Formula; Space group; Case; Functional; Remark; Result; observed
Au2HgGeTe4; I-42m; +1% uniaxial strain along [100]; AM05; -; density of states within about 0.2 eV of the Fermi level 0.150 states/eV per atom; -
BiOSe; #139; -; HSE06; -; energy of formation -0.71 eV per atom; -
Cu2PS4; #121; ε_biax = -1.2% in the (001) plane; PBEsol; -; lowest optical phonon at the zone centre (negative if imaginary) 96.91 cm⁻¹; -
GaPtW6; #200; -; LDA; -; energy of formation -0.02 eV per atom; -
GaInNSb; #31; -; PBEsol; -; lowest optical phonon at the zone centre (negative if imaginary) 37.48 cm⁻¹; -
Be2HgO6Zn3; #156; -; PBEsol; -; lowest optical phonon at the zone centre (negative if imaginary) 18.57 cm⁻¹; -
CaO6SnY2; #146; ε_biax = +4.5% in the (10-10) plane; PBEsol; -; lowest optical phonon at the zone centre (negative if imaginary) 129.5 cm⁻¹; -
potassium trichloride (KCl3); #166; -; PBEsol; -; lowest optical phonon at the zone centre (negative if imaginary) 72.03 cm⁻¹; -
Hf2S4Br3Cl; P1; -; LDA; doubtful: it includes the strain energy of another functional's geometry; energy of mixing from HfS2Br2 and HfS2Cl2 in the P-1 structure 1.866 meV/atom; -
cesium hexafluorostannate (Cs2SnF6); #164; -; r²SCAN; -; "density 4.777 g/cm³; mean distance to the nearest neighbour 2.234 Å; lattice constant a 6.326 Å; lattice constant c 5.000 Å"; -
rhombohedral barium titanate; -; at a pressure of 4 GPa; LDA; -; volume 12.1 Å³ per atom; BaTiO3 (R3m) at ambient pressure: volume 12.84 Å³/atom (diffraction)
As2Rh3; #164; -; r²SCAN; -; volume 15.7 Å³ per atom; -
Li4CuPBrCl; Imm2; -; r²SCAN; -; volume 21.1 Å³ per atom; -
Ba2CaSnTe4; #10; -; PBEsol; -; "shear modulus (Hill average) 19.94 GPa; Young's modulus (Hill average) 50.73 GPa; Poisson's ratio (Hill average) 0.272; longitudinal speed of sound in a polycrystal 3.439 km/s; transverse speed of sound in a polycrystal 1.925 km/s"; -
Cd2Hg2S5Zn; #160; -; LDA; doubtful: the gap is so narrow that the bands may be crossed or inverted; calculated smallest direct gap 0.050 eV; -
Ru2CoAl3; P4/mmm; -; SevenNet-l3i5 (machine-learned potential); -; "elastic constant C44 73.71 GPa; Poisson's ratio (Hill average) 0.329; longitudinal speed of sound in a polycrystal 6.532 km/s; transverse speed of sound in a polycrystal 3.301 km/s; elastic Debye temperature 470.0 K"; -